r2SCAN+D4 run on tetragonal Zn3P2S8 (No. 118) finished: formation enthalpy = -0.6 eV atom⁻¹
vdW-DF3-opt2 run on diopside (CaMgSi2O6) (C2/c) finished: calculated minimum direct band gap = 5.13 eV
revPBE run on orthorhombic Cr3B4 (No. 71) finished: volume per atom = 8 Å3/atom [measured: volume = 8.20 Å³/atom (diffraction)]
LAK run on corundum-type V2O3 finished: lattice constant a = 5.061 Å, unit cell dimension c = 14.007 Å [measured: a = 4.954 Å (corundum, X-ray diffraction)]
rev-vdW-DF2 run on cubic Mg2Si (No. 225) finished: lattice constant a = 6.344 Å [measured: a = 6.339 Å (cubic C1)]
B3LYP run on orthorhombic CoB (No. 62) finished: formation enthalpy = 0.0 eV atom⁻¹
PBE+U run on shandite-type Co3Sn2S2 finished: Co spin moment = 1.23 Bohr magnetons [measured: ordered moment = 0.269 μB (rhombohedral shandite-type kagome, for Co, 2 K, neutron powder diffraction)]
revTPSS run on δ-Y2S3 (No. 11) finished: formation enthalpy = -2.2 eV atom⁻¹ [measured: formation enthalpy = -1180 kJ/mol, or -2.446 eV/atom (298 K)]
rev-vdW-DF2 run on rhombohedral Na2Ta4O11 (No. 167) finished: formation enthalpy = -2.9 eV atom⁻¹
SCAN run on monoclinic NaAsS2 (No. 14) finished: lattice constant a = 5.811 Å, unit cell dimension b = 11.469 Å, unit cell dimension c = 5.575 Å, β angle = 90.35 degrees
DFT-PBEsol run on V5Ge3 (I4/mcm) finished: net spin moment = 0.0 μB per atom
rev-vdW-DF2 run on Ti2InC MAX phase finished: lattice constant a = 3.128 Å, unit cell dimension c = 14.082 Å [measured: a = 3.134, c = 14.077 Å (polycrystal, X-ray diffraction)]
r2SCAN+U run on layered LiCoO2 (No. 166) (remark: the highest of several in any direction) finished: LO(Γ) frequency = 713 1/cm
revPBE run on orthorhombic Mg10Si3O14(OH)4 (No. 34) finished: calculated band gap E_g = 4.8 eV
r2SCAN0 run on AlB2-type ZrB2 (P6/mmm) finished: C33 = 476 GPa, C44 = 279 GPa, C66 = 286 GPa [measured: C33 = 436 GPa (hexagonal), C44 = 247.5 GPa (single crystal, 300 K), C66 = 255.4 GPa (single crystal, 300 K, rectangular parallelepiped resonance)]
RPBE run on tetragonal scheelite BiVO4 (I41/a) finished: formation enthalpy = -1.8 eV atom⁻¹